We ran DFT-r2SCAN on Ti3Co2Ni in C2/c (-1.5% uniaxial strain along [001]) and found that its V/N is 13.2 A^3/atom.
We ran DFT-r2SCAN on Na2TaVS4 in P-6m2 (remark: doubtful: the cell isn't fully relaxed) and found that its V/N is 17.0 A^3/atom.
Experiment gives AgGaS2 (I-42d) a volume of 21.30 Å³/atom (diffraction). We ran DFT-HSE06 on chalcopyrite AgGaS2 in I-42d and found that its V/N is 21.7 A^3/atom.
In experiments on Zn2V2O7 (C2/m) at ambient pressure, the volume is 12.71 Å³/atom (diffraction). When alpha-Zn2V2O7 in C2/c (at 1.5 GPa) is calculated with PET-OMAD-S (machine-learned potential), the V/N is 12.9 A^3/atom.
When ScInTeS5 in P1 is calculated with MACE-MPA-0 (machine-learned potential), the V/N is 30.2 A^3/atom.
We ran DFT-r2SCAN on Zr3Co4Si4 in Immm and found that its V/N is 13.9 A^3/atom.
When ZrTa2SiC4 in P3m1 is calculated with r2SCAN-L, the V/N is 13.7 A^3/atom.
When Ga6BAs7 in R3m is calculated with DFT-r2SCAN, the V/N is 21.5 A^3/atom.